First-principles data

We ran r²SCAN+rVV10 on SrLa5ZnW2O13Cl5 [P-1] and found that its volume is 15.4 Å³ per atom.
We ran r2SCAN on Li₄Be₃ZnSb₄ [I4̄2m] and found that its volume is 17.8 Å³ per atom.
When Ta₉C₁₀ [P1̄] is calculated with r2SCAN, the volume is 11.6 Å³ per atom.
When ScTlB [R3̄m] is calculated with r2SCAN, the volume is 17.0 Å³ per atom.
When Y₅Ni₁₀Cu₂ [Imm2] is calculated with r2SCAN, the volume is 15.6 Å³ per atom.
We ran r²SCAN+rVV10 on Bi₂CdO₄ [P4₂/mbc] and found that its volume is 17.9 Å³ per atom. In experiments on Bi2CdO4 (I41/amd), the volume is 17.49 Å³/atom (293 K, diffraction).
We ran r2SCAN on FePtP₆ [C2/m] and found that its volume is 15.4 Å³ per atom.
We ran MS2 on Ca4TiSn3O12 [R-3] and found that its volume is 13.2 Å³ per atom.